DFT results

According to HISS, orthorhombic Zn3TeS2 in I2_12_12_1 has a calculated Eg of 2.45 eV.

According to AM05, B8 AlAs (+1% uniaxial strain along [0001]) has a DOS near EF (about ±0.2 eV) of 0.216 states/eV per atom, a Fermi velocity averaged over the Fermi surface of 6.387 10⁵ m/s, a strain energy of 0.315 meV atom⁻¹ and a uniaxial stress σ (positive in tension) of 0.901 GPa.

Measurements on GaN (P63mc) find a volume of 11.52 Å³/atom (diffraction). According to WC, wurtzite GaN in P6_3mc has an average volume per atom of 11.5 Å³ per atom.

According to r2SCAN+SOC, tetragonal VMo7 in P4/mmm has a DOS near EF (about ±0.2 eV) of 0.531 states/eV per atom.